Computed values

Task: estimate the LDA result for the β-gallium sesquioxide(001) surface (22.6 Å thick film).
Answer: ionization potential (IP) 7.2 eV

Task: estimate the LAK result for the wurtzite aluminium antimonide(10-10) surface (15.0 Å thick film) (remark: doubtful: it includes the strain energy of another functional's geometry).
Answer: surface energy 0.6 J/m2

Q: What does GGA-PBEsol give for intermetallic RbLi4La in P6/mmm?
A: The E_f is 0.2 eV atom⁻¹.

Task: estimate the MACE-MPA-0 (machine-learned potential) result for indium aluminum oxide (InAlO3) in R32.
Answer: elastic modulus C44 79.94 GPa, ω_max(Γ) of the simulation cell 654.6 cm^-1, Poisson's ratio (Hill) 0.299, longitudinal acoustic velocity (polycrystalline average) 7.199 km/s, polycrystalline transverse sound velocity 3.855 km/s and Debye characteristic temperature from elastic data 579.1 K

In experiments on SiO2 (amorphous), the mean surface energy is 0.26 J/m² (296 K, total surface energy, anhydrous, heat of solution).
Q: What does PET-MAD-S 1.6 (machine-learned potential) give for the (010) surface plane of SiO2 (silicon(IV) oxide) in Cc (8.8 Å thick film)?
A: The surface energy is 1.9 J/m2.

Task: estimate the r²SCAN+rVV10 result for Sb2SSeTe in P-1.
Answer: theoretical E_LUMO − E_HOMO 0.154 eV

Task: estimate the GGA-PBEsol result for a neutral thorium vacancy in thorium cerium oxide (Th2CeO6) in Immm (36-site supercell) (remark: doubtful).
Answer: total magnetic moment per cell 4 Bohr magnetons

Q: What does GGA-PBEsol give for a (100) film of Fe2Co4Ni (about 10 Å thick (on the ordered crystal's own axes), with Ir for the outermost Co)?
A: The work function is 5.3 eV.

When Li2GeO3 (Cmc21) is measured, the optical gap is 6.0 eV.
Task: estimate the GGA-PBE result for Li2GeO3 (lithium metagermanate) in Cmc2_1.
Answer: theoretical electronic band gap 3.6 eV

Q: What does GGA-PBE give for a sheet of Hf3S4Se2 in Cm (2 layers)?
A: The ionization potential (IP) is 5.9 eV.

Task: estimate the GGA-PBEsol result for scandium gallium oxide (ScGaO3) in P6_3/mmc.
Answer: ρ 4.914 g cm⁻³, mean nearest-neighbor separation 1.968 angstrom, unit-cell edge length a 3.289 angstrom, unit-cell parameter c 11.73 angstrom and average distance d_avg from Sc to the 6 nearest atoms 2.137 angstrom

Q: What does GGA-PBE give for the (11-20) surface of ScGaN2 in P3m1 (6.8 Å film)?
A: The ionization potential (IP) is 4.4 eV.

Task: estimate the LDA result for a neutral phosphorus-on-tin antisite defect in sodium tin phosphide (NaSnP) in P6_3mc (24-site supercell).
Answer: average outward relaxation of the first-neighbor shell around the defect -0.200 angstrom and maximum host-atom displacement 0.201 angstrom

Q: What does GGA-PBEsol give for the Cd2AsCl(11-20) surface in P3m1 (8.9 Å thick film)?
A: The electron affinity is 4.5 eV.

Q: What does HSE06@PBE give for the (100) surface of rutile MgF2 in P42/mnm (11.6 Å film)?
A: The ionization potential (IP) is 11.4 eV.

Task: estimate the GGA-PBE result for Na3LiS6 in Cm (remark: doubtful: it includes the strain energy of another functional's geometry).
Answer: ΔE_mix vs. Cmc21 Na2S3 and Cmc21 Li2S3 12.09 meV/atom

Task: estimate the GGA-PBEsol result for the ordered NiSb0.5As0.5(11-20) surface in P-6m2 (7.5 Å thick film).
Answer: mean nearest-neighbor separation 2.388 angstrom, slab thickness between the outermost nuclei 5.994 angstrom and separation of the closest pair of atoms 2.315 angstrom

Q: What does LDA (VWN) give for a (100) slab of ordered W0.5Mo0.5GeSi (thickness ≈ 8 Å, indices referred to the ordered cell)?
A: The theoretical electronic band gap is 0.0 eV.

Task: estimate the GGA-PBE result for the ordered Sn0.5Si0.5O2(010) surface in Cmmm (6.5 Å thick film).
Answer: ionization potential (IP) 7.5 eV

Q: What does optB88-vdW give for the NbSiC2(11-20) surface in P3m1 (8.0 Å thick film)?
A: The work function is 4.5 eV.

Q: What does GGA-PBEsol give for chlorine incorporated on the selenium sublattice in Cd3SeTe2 in I-4m2 (dopant: Cl, 11.1%)?
A: The unit-cell edge length a is 4.527 angstrom, the unit-cell parameter c is 19.01 angstrom, the average distance from the impurity site to the 4 nearest atoms is 2.817 angstrom and the relative change in volume per atom is 0.705 %.

Q: What does HSE give for ordered In6P3As1.5Sb0.5Bi in P1 (remark: doubtful: the gap is so narrow that the bands may be crossed or inverted)?
A: The theoretical electronic band gap is 0.0 eV.

Task: estimate the PBE+D3(BJ) result for hafnium tin selenide (HfSnSe4) in P2/m.
Answer: E_f -0.8 eV atom⁻¹

Measurements on Fe (Im-3m) find a mean surface energy of 1.95 J/m² (in ultra high vacuum or helium).
Task: estimate the GGA-PBEsol result for the bcc elemental iron(001) surface in Im-3m (18.5 Å thick film) (remark: doubtful: it includes the strain energy of another functional's geometry).
Answer: surface energy 3.0 J/m2